{"compound": "Mn4Fe3Al", "space_group": "#71", "method": "r2SCAN", "density of states at the Fermi level [per eV per atom]": 0.531}
{"compound": "Gd3AuO6", "space_group": "#2", "method": "HSE06", "calculated energy band gap [eV]": 3.45}
{"compound": "Sr2MnCl6", "space_group": "#14", "method": "r2SCAN+U", "mass per unit volume [g/cc]": 3.16, "energy relative to competing phases [meV/atom]": 4}
{"compound": "Al7VW12O48", "space_group": "P1", "method": "r2SCAN", "atomic volume [Å^3/atom]": 15.5}
{"compound": "LaAgZnAs2", "space_group": "#156", "method": "HSE06", "calculated direct gap Eg^dir [eV]": 0.82, "calculated Eg^SOC [eV]": 0.68}
{"compound": "Rb2Zn3F8", "space_group": "R-3m", "method": "HSE06", "calculated energy band gap [eV]": 6.54}
{"compound": "Ca2Cu3", "space_group": "#63", "method": "r2SCAN", "calculated energy band gap [eV]": 0.00}
{"compound": "HfGeTe4", "space_group": "Cmc21", "method": "r2SCAN", "energy of the lowest opposite-spin conduction state above the conduction band minimum [eV]": 0.00, "energy of the next band above the CBM at the same k-point, relative to the CBM [eV]": 0.00, "minimum energy spacing between the highest and second-highest valence bands near the band edge [eV]": 0.16, "lowest hole effective mass in any crystal direction [m_0]": 0.29, "maximum eigenvalue of the hole effective-mass tensor [m_0]": 0.87, "depth of the highest opposite-spin valence state below the valence band maximum [eV]": 0.00}
{"compound": "monoclinic aluminum niobate", "method": "r2SCAN", "energy of the self-trapped electron level below the conduction band edge [eV]": 1.20, "self-trapping energy of the electron polaron [eV]": 0.38}
{"compound": "Zr3PtN", "space_group": "#63", "method": "r2SCAN", "formation enthalpy [eV atom⁻¹]": -1.36}
{"compound": "Ca7Ce8Re8CdH48", "space_group": "#216", "method": "r2SCAN+U", "mass per unit volume [g/cc]": 6.39}
{"compound": "La3Au3Bi4", "space_group": "#220", "system": "(100)-oriented surface", "method": "r2SCAN", "surface formation energy [J m-2]": 0.88}
{"compound": "Zr3SiN2", "space_group": "#194", "method": "r2SCAN", "magnetic moment per atom [Bohr magnetons per atom]": 0.00}
{"compound": "Mg2CoGa3", "space_group": "#63", "system": "(110)-oriented surface", "method": "r2SCAN", "vacuum work function [eV]": 3.96}
{"compound": "InHf3N2", "space_group": "#194", "system": "single sulfur impurity atom", "method": "r2SCAN", "enthalpy of solution of S substituting for N [eV]": -1.36, "solution energy of S on the N site at saturation [eV]": 1.65, "volume change per S atom substituting for N [Å3]": 11.6}
{"compound": "TiPdAu2", "space_group": "#59", "method": "r2SCAN", "magnetic moment per atom [Bohr magnetons per atom]": 0.00}
{"compound": "Li2BaS2", "space_group": "#164", "method": "r2SCAN", "calculated energy band gap [eV]": 3.18}
{"compound": "Ag3PbP7", "space_group": "P21/m", "method": "HSE06 with spin-orbit coupling where it matters, at 300 K", "HSE06 density-of-states hole mass mdh [m_0]": 1.69}
{"compound": "ThCo2Ni3", "space_group": "#65", "system": "(201)-oriented surface", "method": "r2SCAN", "surface formation energy [J m-2]": 2.03}
{"compound": "LuTiSi", "space_group": "P4/nmm", "system": "(001) surface", "method": "r2SCAN", "E_ads(H) from r2SCAN [eV]": -0.35, "E_ads(S) from r2SCAN [eV]": -3.08, "r2SCAN adsorption energy of H relative to that of S [eV]": 2.74}
{"compound": "forsterite (magnesium orthosilicate)", "space_group": "#62", "system": "N atom occupying an O lattice site (NO)", "method": "the study of a defect (r2SCAN, along one configuration coordinate)", "RT width of the acceptor PL band [eV]": 0.783}
{"compound": "Zn2V4O9", "space_group": "#15", "method": "r2SCAN+U+rVV10", "remark": "the magnetic order is undecided", "magnetic moment per atom [Bohr magnetons per atom]": 0.00}
{"compound": "HfTe3 (hafnium tritelluride)", "space_group": "#11", "method": "r2SCAN+D4", "atomic volume [Å^3/atom]": 29.5}
{"compound": "Al2SbP", "space_group": "#122", "system": "interstitial H atom (H_i)", "method": "the study of a defect (r2SCAN, against HSE06's band edges)", "formation energy of the defect with the Fermi level at mid-gap, under growth conditions that favour it [eV]": 1.72}
{"compound": "Sb4Te2S", "space_group": "R-3m", "method": "r2SCAN+D4", "mass per unit volume [g/cc]": 5.97, "energy relative to competing phases [meV/atom]": 15, "density of states at the Fermi level [per eV per atom]": 0.01}
{"compound": "Ca2CdAs2", "space_group": "#8", "experiment": "band gap = 1.0 eV (UV/vis absorption)", "method": "HSE06", "calculated direct gap Eg^dir [eV]": 1.42}
{"compound": "Zr2FeGa8", "space_group": "#123", "method": "r2SCAN", "compression modulus [GPa]": 103}
{"compound": "CdIn2GeN4", "space_group": "Pmn21", "method": "r2SCAN", "formation enthalpy [eV atom⁻¹]": -0.11}
{"compound": "Sc6Co5", "space_group": "#71", "method": "r2SCAN", "atomic volume [Å^3/atom]": 16.6}
{"compound": "Rh18Zn11B8", "space_group": "#127", "experiment": "volume = 12.14 Å³/atom (diffraction)", "method": "r2SCAN", "atomic volume [Å^3/atom]": 12.1}
{"compound": "Hf8C4N", "space_group": "R-3m", "method": "r2SCAN", "mass per unit volume [g/cc]": 12.72, "energy relative to competing phases [meV/atom]": 50, "crystal binding energy relative to isolated atoms [eV atom⁻¹]": 7.61, "density of states at the Fermi level [per eV per atom]": 0.41}
{"compound": "Zr6CoAl2", "space_group": "#189", "system": "compare: mixture", "method": "RPBE", "V0 (RPBE) [Å^3/atom]": 20.65, "E_form (GGA-RPBE) [eV atom⁻¹]": -0.341, "maximum local magnetic moment (RPBE) [Bohr magnetons]": 0.00}